* GaP, at 0.5 GPa: PBEsol on HSE06 bands with spin–orbit coupling electron mobility at 300 K (mean over directions) 282.9 cm²/(V s), hole mobility at 300 K (mean over directions) 246.7 cm²/(V s); vs experiment: GaP (F-43m) at ambient pressure: electron mobility = 250 cm²/(V s) (300 K, handbook's upper value for pure samples), hole mobility = 150 cm²/(V s) (300 K, handbook's upper value for pure samples)
* ordered In0.5Al0.5P (P3m1): PBEsol on HSE06 bands with spin–orbit coupling electron mobility at 300 K (mean over directions) 158.8 cm²/(V s), electron mobility at 300 K (in the basal plane) 158.6 cm²/(V s), electron mobility at 300 K (along c) 159.1 cm²/(V s), electron mobility at 300 K (in the strained plane, on average) 158.6 cm²/(V s), electron mobility at 300 K (normal to the strained plane) 159.1 cm²/(V s), hole mobility at 300 K (mean over directions) 147.1 cm²/(V s); vs experiment: In0.5Al0.5P (alloy, F-43m): electron mobility = 400 cm²/(V s) (1e+17 carriers per cm³, 300 K, n-type, Se-doped)
* BN (P-6m2): PBEsol on HSE06 bands with spin–orbit coupling electron mobility at 300 K (mean over directions) 34.74 cm²/(V s), electron mobility at 300 K (in the basal plane) 50.07 cm²/(V s), electron mobility at 300 K (along c) 4.063 cm²/(V s), electron mobility at 300 K (in the strained plane, on average) 50.07 cm²/(V s), electron mobility at 300 K (normal to the strained plane) 4.063 cm²/(V s), hole mobility at 300 K (mean over directions) 89.99 cm²/(V s); vs experiment: BN (cubic, F-43m): electron mobility = 200 cm²/(V s) (300 K), hole mobility = 500 cm²/(V s) (300 K); BN (zincblende, F-43m): electron mobility = 200 cm²/(V s) (n-type, highest achieved, donor density 6e16 cm-3)
* InSc2N3 (P-3m1): PBEsol on HSE06 bands with spin–orbit coupling electron mobility at 300 K (mean over directions) 192.4 cm²/(V s), electron mobility at 300 K (in the basal plane) 200.5 cm²/(V s), electron mobility at 300 K (along c) 176.2 cm²/(V s), hole mobility at 300 K (mean over directions) 203.7 cm²/(V s), hole mobility at 300 K (in the basal plane) 248.4 cm²/(V s), hole mobility at 300 K (along c) 114.2 cm²/(V s)
* antifluorite Mg2Si: PBEsol on HSE06 bands with spin–orbit coupling electron mobility at 300 K (mean over directions) 518.3 cm²/(V s), electron mobility at 300 K (along the stress) 518.3 cm²/(V s), electron mobility at 300 K (across the stress, on average) 518.3 cm²/(V s), hole mobility at 300 K (mean over directions) 156.5 cm²/(V s), hole mobility at 300 K (along the stress) 156.5 cm²/(V s), hole mobility at 300 K (across the stress, on average) 156.5 cm²/(V s); vs experiment: electron mobility = 400 cm²/(V s) (298 K), hole mobility = 70 cm²/(V s) (antifluorite, 298 K)
* CsAu (Pm-3m), +0.8% biaxial strain in the (110) plane: PBEsol on HSE06 bands with spin–orbit coupling electron mobility at 300 K (mean over directions) 160.3 cm²/(V s), electron mobility at 300 K (in the strained plane, on average) 159.8 cm²/(V s), electron mobility at 300 K (normal to the strained plane) 161.2 cm²/(V s), hole mobility at 300 K (mean over directions) 351.3 cm²/(V s), hole mobility at 300 K (in the strained plane, on average) 347.5 cm²/(V s), hole mobility at 300 K (normal to the strained plane) 358.9 cm²/(V s)
* MgTe (F-43m): PBEsol on HSE06 bands with spin–orbit coupling electron mobility at 300 K (mean over directions) 442.4 cm²/(V s), hole mobility at 300 K (mean over directions) 30.84 cm²/(V s)
* zinc-blende AlAs (F-43m), at 2 GPa: PBEsol on HSE06 bands with spin–orbit coupling electron mobility at 300 K (mean over directions) 505.0 cm²/(V s), hole mobility at 300 K (mean over directions) 199.5 cm²/(V s); vs experiment: AlAs (F-43m) at ambient pressure: hole mobility = 200 cm²/(V s) (291 K); AlAs (zincblende, F-43m) at ambient pressure: electron mobility = 294 cm²/(V s)
* MgB2C2 (P-3m1): PBEsol on HSE06 bands with spin–orbit coupling electron mobility at 300 K (mean over directions) 173.2 cm²/(V s), electron mobility at 300 K (in the basal plane) 131.2 cm²/(V s), electron mobility at 300 K (along c) 257.3 cm²/(V s), hole mobility at 300 K (mean over directions) 210.0 cm²/(V s), hole mobility at 300 K (in the basal plane) 40.76 cm²/(V s), hole mobility at 300 K (along c) 548.4 cm²/(V s)
* AlSc2N3 (I4/mmm), +3% uniaxial strain along [001]: PBEsol on HSE06 bands with spin–orbit coupling electron mobility at 300 K (mean over directions) 466.0 cm²/(V s), electron mobility at 300 K (along the stress) 55.88 cm²/(V s), electron mobility at 300 K (across the stress, on average) 671.0 cm²/(V s), hole mobility at 300 K (mean over directions) 275.2 cm²/(V s), hole mobility at 300 K (along the stress) 134.2 cm²/(V s), hole mobility at 300 K (across the stress, on average) 345.8 cm²/(V s)
* 2H-SnS2 (P-3m1), +1.5% biaxial strain in the (0001) plane: PBEsol on HSE06 bands with spin–orbit coupling (remark: doubtful: the cell may not be fully relaxed) electron mobility at 300 K (mean over directions) 68.59 cm²/(V s), electron mobility at 300 K (in the strained plane, on average) 71.97 cm²/(V s), electron mobility at 300 K (normal to the strained plane) 61.83 cm²/(V s), hole mobility at 300 K (mean over directions) 23.26 cm²/(V s), hole mobility at 300 K (in the strained plane, on average) 6.408 cm²/(V s), hole mobility at 300 K (normal to the strained plane) 56.95 cm²/(V s); vs experiment: unstrained SnS2 (P-3m1): electron mobility = 50 cm²/(V s) (single crystal)
* AlBP2 (R3m): PBEsol on HSE06 bands with spin–orbit coupling electron mobility at 300 K (mean over directions) 459.8 cm²/(V s), electron mobility at 300 K (in the basal plane) 392.8 cm²/(V s), electron mobility at 300 K (across the stress, on average) 392.8 cm²/(V s)
* ScLiS2 (R-3m): PBEsol on HSE06 bands with spin–orbit coupling electron mobility at 300 K (mean over directions) 71.51 cm²/(V s), electron mobility at 300 K (in the basal plane) 77.65 cm²/(V s), electron mobility at 300 K (along c) 59.22 cm²/(V s), electron mobility at 300 K (along the stress) 77.65 cm²/(V s), electron mobility at 300 K (across the stress, on average) 68.44 cm²/(V s), hole mobility at 300 K (mean over directions) 36.60 cm²/(V s)
* cubic ZnS, +2.4% biaxial strain in the (001) plane: PBEsol on HSE06 bands with spin–orbit coupling electron mobility at 300 K (mean over directions) 436.7 cm²/(V s), electron mobility at 300 K (in the strained plane, on average) 439.4 cm²/(V s), electron mobility at 300 K (normal to the strained plane) 431.3 cm²/(V s), hole mobility at 300 K (mean over directions) 70.61 cm²/(V s), hole mobility at 300 K (in the strained plane, on average) 59.19 cm²/(V s), hole mobility at 300 K (normal to the strained plane) 93.45 cm²/(V s); vs experiment: ZnS (cubic, -43m, F-43m): electron mobility = 165 cm²/(V s) (300 K, undoped); unstrained ZnS (cubic, F-43m): hole mobility = 0.001 m²/(V s) (298 K)
* antifluorite Li2S (Fm-3m), +1.5% shear strain between [110] and [001]: PBEsol on HSE06 bands with spin–orbit coupling electron mobility at 300 K (mean over directions) 128.3 cm²/(V s)
* rocksalt CaSe, -1.2% biaxial strain in the (001) plane: PBEsol on HSE06 bands with spin–orbit coupling electron mobility at 300 K (mean over directions) 82.02 cm²/(V s), electron mobility at 300 K (in the strained plane, on average) 81.03 cm²/(V s), electron mobility at 300 K (normal to the strained plane) 83.98 cm²/(V s), hole mobility at 300 K (mean over directions) 49.37 cm²/(V s), hole mobility at 300 K (in the strained plane, on average) 51.82 cm²/(V s), hole mobility at 300 K (normal to the strained plane) 44.48 cm²/(V s)